First-principles data

We ran HSE06+D3 on triclinic nitrogen dioxide (NO₂) [P1̄] (P = 4.5 GPa) and found that its theoretical E_g (direct) is 3.922 eV, its Hill-averaged shear modulus G_H is 11.12 GPa, its Hill-averaged Young's modulus is 30.14 GPa and its isotropic Poisson ratio (VRH) is 0.355.
When C6FI2N3O6 [C2] (+1% uniaxial strain along [001]) is calculated with LDA, the theoretical E_g (direct) is 2.013 eV.
Experiment gives CuAlS2 (I-42d) a band gap of 3.49 eV (300 K, optical). When chalcopyrite CuAlS2 [I-42d] is calculated with mTASK, the theoretical E_g (direct) is 2.946 eV.
We ran GW (G0W0 from r2SCAN) on MgGaAlSe2TeS [P1] and found that its theoretical E_g (direct) is 3.364 eV.
We ran HSE12 on monoclinic Ti₅Pt₃Ni₂Ge₅ [C2] (P = 10 GPa) and found that its theoretical E_g (direct) is 1.440 eV.
We ran PBEsol on orthorhombic ordered MgS₀.₂₅Se₀.₇₅ [Pmm2] and found that its theoretical E_g (direct) is 2.564 eV.
When InAlPSb [P-4m2] is calculated with HSE06, the theoretical E_g (direct) is 0.951 eV.
When rhombohedral CClN [R3m] is calculated with MVS, the theoretical E_g (direct) is 6.909 eV.